DFT results

CuTe2O4Br (space group Pca21), pH: 7 by a Pourbaix diagram (r2SCAN+rVV10, with tabulated energies of ions and oxides) -> thermodynamic driving force for aqueous decomposition at pH 7 and a potential of 1.23 V 0.37 eV per atom, mole fraction of constituent elements other than O and H leached or evolved as gas at 1.23 V, pH 7 67 %, Pilling–Bedworth ratio for the O-containing solids formed at pH 7 and 1.23 V 0.3
Na2Pb2(SO4)3 (space group I213), pH: 7 by a Pourbaix diagram (r2SCAN, with tabulated energies of ions and oxides) -> thermodynamic driving force for aqueous decomposition at pH 7 and a potential of 1.23 V 0.11 eV per atom, mole fraction of constituent elements other than O and H leached or evolved as gas at 1.23 V, pH 7 71 %, Pilling–Bedworth ratio for the O-containing solids formed at pH 7 and 1.23 V 0.3
LiSr5GdMg5O12 (space group P21/m), pH: 7 by a Pourbaix diagram (r2SCAN, with tabulated energies of ions and oxides) -> thermodynamic driving force for aqueous decomposition at pH 7 and a potential of 1.23 V 0.75 eV per atom, mole fraction of constituent elements other than O and H leached or evolved as gas at 1.23 V, pH 7 100 %, Pilling–Bedworth ratio for the O-containing solids formed at pH 7 and 1.23 V 0.0
Ba2Pt (space group P-3m1), pH: 7 by a Pourbaix diagram (r2SCAN+rVV10, with tabulated energies of ions and oxides) -> thermodynamic driving force for aqueous decomposition at pH 7 and a potential of 1.23 V 4.84 eV per atom, mole fraction of constituent elements other than O and H leached or evolved as gas at 1.23 V, pH 7 67 %, Pilling–Bedworth ratio for the O-containing solids formed at pH 7 and 1.23 V 0.2
Sc2Hf5Nb3C10 (space group R-3m), pH: 7 by a Pourbaix diagram (r2SCAN, with tabulated energies of ions and oxides) -> thermodynamic driving force for aqueous decomposition at pH 7 and a potential of 1.23 V 6.47 eV per atom, mole fraction of constituent elements other than O and H leached or evolved as gas at 1.23 V, pH 7 50 %, Pilling–Bedworth ratio for the O-containing solids formed at pH 7 and 1.23 V 1.5
barium indium tantalate (space group Fm-3m), pH: 7 by a Pourbaix diagram (r2SCAN, with tabulated energies of ions and oxides) -> thermodynamic driving force for aqueous decomposition at pH 7 and a potential of 1.23 V 0.18 eV per atom, mole fraction of constituent elements other than O and H leached or evolved as gas at 1.23 V, pH 7 50 %, Pilling–Bedworth ratio for the O-containing solids formed at pH 7 and 1.23 V 0.5
SrH2Te2O8 (space group P21/c), pH: 7 by a Pourbaix diagram (r2SCAN, with tabulated energies of ions and oxides) -> thermodynamic driving force for aqueous decomposition at pH 7 and a potential of 1.23 V 0.03 eV per atom, mole fraction of constituent elements other than O and H leached or evolved as gas at 1.23 V, pH 7 100 %, Pilling–Bedworth ratio for the O-containing solids formed at pH 7 and 1.23 V 0.0
Hg2In8SnSe3S13 (space group R3m), pH: 7 by a Pourbaix diagram (r2SCAN+rVV10, with tabulated energies of ions and oxides) -> thermodynamic driving force for aqueous decomposition at pH 7 and a potential of 1.23 V 4.42 eV per atom, mole fraction of constituent elements other than O and H leached or evolved as gas at 1.23 V, pH 7 67 %, Pilling–Bedworth ratio for the O-containing solids formed at pH 7 and 1.23 V 0.8
kyanite (Al2SiO5), pH: 7 by a Pourbaix diagram (r2SCAN, with tabulated energies of ions and oxides) -> thermodynamic driving force for aqueous decomposition at pH 7 and a potential of 1.23 V 0.03 eV per atom, mole fraction of constituent elements other than O and H leached or evolved as gas at 1.23 V, pH 7 0.00 %, Pilling–Bedworth ratio for the O-containing solids formed at pH 7 and 1.23 V 1.8